When InGe2 [C2/m] is calculated with DFT-HSE06, the calculated VBM–CBM gap is 0.0 eV.

We ran DFT-HSE06 on Al5C3N [P63mc, #186] and found that its calculated VBM–CBM gap is 1.6 eV. Experiment gives Al5C3N (alloy, P63/mmc) a band gap of 2.2 eV.

We ran HSE12s on Ge3Bi2Se2Te4 [R3m] (remark: doubtful: the gap is so narrow that the bands may be crossed or inverted) and found that its calculated VBM–CBM gap is 0.1 eV.

When Ba2CuO3 (barium copper oxide) [Immm, #71] (+0.5% uniaxial strain along [001]) is calculated with DFT-HSE06, the calculated VBM–CBM gap is 0.0 eV.

When ordered ZnS0.25Se0.75 [I-42m, #121] is calculated with DD-r2SCANH, the calculated VBM–CBM gap is 3.0 eV.

We ran HISS on CsRbGeBrCl3 [Imm2, #44] and found that its calculated VBM–CBM gap is 2.2 eV.

When TiHf2Ga [P4/mmm] (on the lattice of TiNb2Ga) is calculated with DFT-HSE06, the calculated VBM–CBM gap is 0.0 eV.

We ran GW (G0W0 from r2SCAN) on Al2CO [R-3m, #166] and found that its calculated VBM–CBM gap is 2.2 eV.

When Ge3C [R3m, #160] (-2.25% uniaxial strain along [11-20]) is calculated with rMS-RPBEl, the calculated VBM–CBM gap is 0.0 eV.

When VTaC (vanadium tantalum carbide) [P21/m, #11] (on the lattice of TiTaC) is calculated with DFT-HSE06, the calculated VBM–CBM gap is 0.0 eV.

We ran DD-r2SCANH on CsRbSn2O3 [R-3m] (at 1.5 GPa) and found that its calculated VBM–CBM gap is 2.3 eV.

When CF5NS2 [P-1, #2] (at 4 GPa) is calculated with OFR2, the calculated VBM–CBM gap is 3.1 eV.